{"formula": "gamma-Ti3O5", "sg": "C2/c", "case": "+4.5% shear strain between [010] and [100]", "xc": "DFT-PBEsol", "ΔE vs. the undeformed cell [meV atom⁻¹]": 4.905, "shear stress [GPa]": 3.131}
{"formula": "Sc-Cr-Co compound Sc2CrCo3", "sg": "#166", "xc": "DFT-HSE06", "bulk elastic modulus [GPa]": 169}
{"formula": "Mo-Au compound MoAu4", "sg": "#139", "xc": "DFT-PBEsol", "D(E) averaged from about 0.2 eV below to about 0.2 eV above E_F [states/eV per atom]": 0.448}
{"formula": "TiCr2AlC2 (chromium titanium aluminum carbide)", "sg": "#194", "case": "+2% uniaxial strain along [0001]", "xc": "HISS", "D(E) averaged from about 0.4 eV below to about 0.4 eV above E_F [states/eV per atom]": 0.175, "spin polarization near the Fermi level [%]": -24.25, "largest on-site spin moment [μB]": 2.355}
{"formula": "NiGe", "sg": "P213", "case": "-2% uniaxial strain along [111]", "experimental value": "unstrained NiGe (Pnma): volume = 13.40 Å³/atom (diffraction)", "xc": "PET-MAD-S 1.6 (machine-learned potential)", "volume per atom [A^3/atom]": 12.8}
{"formula": "TiSnPtSe6 (titanium tin platinum selenide)", "sg": "#156", "case": "+1% uniaxial strain along [1-100]", "xc": "r²SCAN+rVV10", "calculated band gap E_g [eV]": 0.00}
{"formula": "Ag2CdGeS3Te", "sg": "P1", "xc": "optB88-vdW", "remark": "doubtful: it includes the strain energy of another functional's geometry", "energy relative to the Cm ordering [meV atom⁻¹]": 6.117}
{"formula": "WTaCo8Al2", "sg": "P3m1", "xc": "PET-OMat-S (machine-learned potential)", "E_form [eV/atom]": -0.17}